First-principles data

Compound, Symmetry, Theory, Energy of formation [eV per atom], experiment
MoAsTe2, "P-3m1, no. 164", r2SCAN+rVV10, -0.23, -
LiMoF4, "P2_1/c, no. 14", r2SCAN+U+rVV10, -2.91, -
PrFeO4, "P2/c, no. 13", r²SCAN, -2.20, -
C10H17, "P-1, no. 2", r2SCAN+rVV10, -0.12, -
Ni5Zn3, "Cmmm, no. 65", r²SCAN, -0.16, -
ordered AuCd0.75Zn0.25, "P-3m1, no. 164", r²SCAN, -0.20, -
BaCaSi, "P4/nmm, no. 129", r2SCAN+rVV10, -0.55, -
SrIn2SbAs, P-3m1, HSE06+D3, -0.63, -
B2AsP, P-4m2, r2SCAN+rVV10, -0.29, -
AlTiN2, P4/mmm, r2SCAN+rVV10, -1.59, -
tetragonal BaC2, -, r²SCAN, -0.09, formation enthalpy = -18 kcal/mol (298 K)
CsSr10SnSb9, "Iba2, no. 45", r2SCAN+rVV10, -1.12, -
In2SeS2, "P-3m1, no. 164", r2SCAN+rVV10, -0.70, -
TiNb2, "P-3m1, no. 164", r²SCAN, 0.01, -
Y2ThRu6, "C2/c, no. 15", r²SCAN, -0.31, -
ZnBe2Te3, "Cmc2_1, no. 36", r²SCAN, -0.49, -
AlGe2Te, "P-3m1, no. 164", r2SCAN+rVV10, -0.25, -
Al2O3, R-3, r²SCAN, -3.22, Al2O3 (R-3c): formation enthalpy = -1675 kJ/mol (298.15 K)
Ba3(PO4)2, R-3m, r²SCAN, -3.15, formation enthalpy = -992 kcal/mol (298 K)
LiZr4S7, "P-3m1, no. 164", r2SCAN+rVV10, -1.77, -
TbVB4, Pbam, r²SCAN, -0.77, -
NiNb2O6, P42/mnm, r2SCAN+U, -2.62, -
TlCuO, C2/m, r2SCAN+U, -0.60, -
ordered Sn0.5Ge0.5S, "P2_1/c, no. 14", r2SCAN+rVV10, -0.40, -